Sb2Se2Te (R-3m), sheet, 3 layers by HSE03 → theoretical electronic band gap 0.52 eV
YScN2(110) surface (#123), 14.2 Å slab by HSE06 → theoretical electronic band gap 1.06 eV
vanadium phosphide, thin film exposing the (10-10) face, thickness of about 8 Å, with substitution of the outermost P by Se by PBEsol → theoretical electronic band gap 0.00 eV
Cu4Zn2ZrGeS8 (#38) by PBEsol → theoretical electronic band gap 0.52 eV
TaSnTe4 (#10) by PBE+D3(BJ) → theoretical electronic band gap 0.00 eV
InGaS3 (R32), (10-10) surface, 7.3 Å film by HSE06@PBE → theoretical electronic band gap 2.43 eV; vs lab value: bulk InGaS3 (P61): band gap = 2.73 eV (imaging spectroscopic ellipsometry)
β-germanium(IV) nitride(0001) surface (#176), 4.6 Å slab by LDA → theoretical electronic band gap 0.46 eV
lithium aluminium hydride(110) surface (#215), 11.3 Å slab by HSE06 → theoretical electronic band gap 4.97 eV
RhTaO4(110) surface (#109), 9.5 Å slab by LDA → theoretical electronic band gap 0.29 eV
MgO (Fm-3m), (110) surface, 6.0 Å film by HSE06@PBE → theoretical electronic band gap 3.60 eV; vs lab value: bulk MgO (rock salt, Fm-3m): band gap = 7.7 eV
Ge2N2O (Cmc21), (010) surface, 11.7 Å film by HSE06@PBE → theoretical electronic band gap 3.01 eV
Cs2SnPbI6 (#123) by HSE06+D3(BJ) → theoretical electronic band gap 1.20 eV; vs lab value: Cs2SnPbI6 (alloy, Pnma): band gap = 1.35 eV (film, optical absorption onset)
Ti2Ta2NbVC6 (Amm2) by r²SCAN+rVV10 → theoretical electronic band gap 0.00 eV
SnPtS2Se2 (#10), 2D form, 1L nanosheet by HSE06@PBE → theoretical electronic band gap 2.00 eV
cadmium sulphide(10-10) surface (#186), 7.3 Å slab by PBEsol → theoretical electronic band gap 1.34 eV; vs lab value: bulk CdS (phase not stated): band gap = 2.5 eV (macroscopic crystal)
wurtzite AlP (P63mc) by PBE0@PBE → theoretical electronic band gap 3.34 eV; vs lab value: AlP (zincblende, F-43m): band gap = 2.45 eV (298 K, indirect)
Li2Bi2Se3S (Imm2), (100) surface, 8.4 Å film by PBE0@PBE → theoretical electronic band gap 1.83 eV
cubic gallium(III) arsenide by PBE+D3(BJ) → theoretical electronic band gap 0.39 eV; vs lab value: band gap = 1.43 eV (zincblende)
BaZnAsF(100) surface (#129), 8.4 Å slab by HSE06 → theoretical electronic band gap 1.78 eV
Y2ScGaN4(010) surface (#8), 8.1 Å slab by HSEsol → theoretical electronic band gap 1.41 eV
Al3B3N3Sb2P (#189) by PBE+D3(BJ) → theoretical electronic band gap 0.00 eV
Ge3Si(11-20) surface (#160), 10.0-Å-thick slab passivated with hydrogen by PBE → theoretical electronic band gap 0.86 eV
InGaTe2 (R-3m), (11-20) surface, 4.2 Å film by BLYP → theoretical electronic band gap 0.49 eV
In3Se2S (#8) by PBEsol+D3 → theoretical electronic band gap 0.37 eV